{"compound": "SnGe3Si", "space_group": "Cm", "system": "P substituting for Ge (site 1 of 6), 1 in 18", "method": "r²SCAN", "remark": "doubtful", "substitution energy [eV]": 0.5}
{"compound": "CdZn2Se3(10-10) surface", "space_group": "P31m, #157", "system": "12.2-Å-thick slab", "method": "HSE", "electron affinity [eV]": 3.8}
{"compound": "MgLa2Co2", "space_group": "P4/mbm", "system": "(101) surface, 8.7 Å film", "method": "HSEsol+SOC", "remark": "doubtful: it includes the strain energy of another functional's geometry", "surface energy [J/m²]": 0.7}
{"compound": "B20 PdAl", "system": "Co_Al, site fraction 1/16", "method": "r2SCAN+rVV10", "density of states within about 0.4 eV of the Fermi level [states/eV per atom]": 0.310, "spin polarisation near the Fermi level [%]": -0.88, "net spin moment of the cell [μB]": 2.317, "largest spin moment on one atom [μB]": 2.230}
{"compound": "PH4I", "space_group": "P4/nmm", "system": "sheet, 3 layers", "method": "rVV10", "cleavage energy [J/m²]": 0.9}
{"compound": "FeAsO4(100) surface", "space_group": "Pmn21, #31", "system": "5.8-Å-thick slab", "method": "HSE", "remark": "not the ground state", "largest spin moment on one atom [μB]": 4.209}
{"compound": "Ag5CuAu", "space_group": "P2/m, #10", "method": "r²SCAN", "density of states within about 0.4 eV of the Fermi level [states/eV per atom]": 0.255, "energy of mixing from Ag5Cu2 and Ag5Au2 in the R-3m structure [meV/atom]": -21.44}
{"compound": "Nb5S2", "space_group": "P-1, #2", "system": "Vac_Nb× (4-fold site), 28-atom host supercell", "method": "WC", "density of states within about 0.4 eV of the Fermi level [states/eV per atom]": 0.749}
{"compound": "Ga2GeO5", "space_group": "Pnnm, #58", "method": "HSE", "remark": "doubtful: it includes the strain energy of another functional's geometry", "formation energy [eV per atom]": -1.9}
{"compound": "Zr6C2N", "system": "(101) film, about 10 Å thick ({301} on the underlying tetragonal axes)", "method": "GGA-PBEsol", "work function [eV]": 3.2}
{"compound": "BaPdO3(100) surface", "space_group": "C2/m, #12", "system": "19.5-Å-thick slab", "method": "r2SCAN+rVV10", "theoretical band gap [eV]": 1.7}
{"compound": "AgAl3(110) surface", "space_group": "P4/nmm, #129", "system": "8.1-Å-thick slab", "method": "mBEEF", "remark": "doubtful: it includes the strain energy of another functional's geometry", "surface energy [J/m²]": 1.0}
{"compound": "Y3Pd2", "space_group": "R-3", "system": "Zr substituting for Y (10-fold site), 1 in 18", "method": "HSE", "substitution energy [eV]": 0.8}
{"compound": "MnRuCoGa", "space_group": "F-43m", "system": "(110) surface, 6.1 Å film", "method": "GGA-PBEsol", "work function [eV]": 4.7}
{"compound": "ZnSe", "space_group": "Cmc21, #36", "method": "Stillinger-Weber (force field)", "shear modulus (Hill average) [GPa]": 27.03, "Young's modulus (Hill average) [GPa]": 70.91, "Poisson's ratio (Hill average)": 0.311, "longitudinal speed of sound in a polycrystal [km/s]": 4.331, "transverse speed of sound in a polycrystal [km/s]": 2.266, "elastic Debye temperature [K]": 266.3, "measured": "ZnSe (F-43m): shear modulus = 29.1 GPa, Young's modulus = 69 GPa, longitudinal speed of sound = 4.58 km/s, transverse speed of sound = 2.46 km/s, Debye temperature = 271 K (calorimetric, low-temperature heat capacity); ZnSe (zinc blende, F-43m): Poisson's ratio = 0.28"}
{"compound": "Rb3FeO3", "space_group": "C2/m", "system": "In substituting for Fe, 1 in 4", "method": "HSE", "substitution energy [eV]": 1.1}
{"compound": "CmAs", "system": "film, in (001) orientation,, ≈12-Å-thick layer", "method": "PBEsol+SOC", "net magnetic moment [μB per atom]": 3.3}
{"compound": "Sc2Ga5Al", "space_group": "Pbam", "system": "neutral Al interstitial, 32-atom cell", "method": "GGA-PBEsol", "density of states within about 0.4 eV of the Fermi level [states/eV per atom]": 0.403}
{"compound": "CaNi4O8", "space_group": "R-3m, #166", "system": "Sb_Ni (site 1 of 2), doped with 25% antimony", "method": "optB88-vdW", "density of states within about 0.4 eV of the Fermi level [states/eV per atom]": 0.200, "spin polarisation near the Fermi level [%]": 42.81, "net spin moment of the cell [μB]": 2.999, "largest spin moment on one atom [μB]": 0.705}
{"compound": "RbLiTeCl6", "space_group": "P312", "method": "r2SCAN+D4", "theoretical widest gap near the Fermi level [eV]": 3.348, "theoretical gap between filled and empty levels [eV]": 3.348}
{"compound": "Cd5Zn5S8Se2", "space_group": "Cm, #8", "system": "Vac_Zn× (site 5 of 5), 40-atom host supercell", "method": "DFT-LDA", "remark": "doubtful: the moment doesn't fit the electron count, so bands are partly filled on this k-mesh", "theoretical widest gap near the Fermi level [eV]": 1.020, "theoretical gap between filled and empty levels [eV]": 0.000}
{"compound": "HfTeSe4", "space_group": "C2/m, #12", "system": "2D form, 3-layer", "method": "r²SCAN", "electron affinity [eV]": 4.7}
{"compound": "HfNb2Si2", "space_group": "P4/mbm", "system": "(100) surface, 3.4 Å film", "method": "DFT-LDA", "density of states within about 0.2 eV of the Fermi level [states/eV per atom]": 1.562}
{"compound": "Tl2Cu2ZrS4", "space_group": "C2/m, #12", "system": "S_Cu×, pure-element reservoirs, 27-atom supercell", "method": "r²SCAN", "formation energy [eV]": 1.6}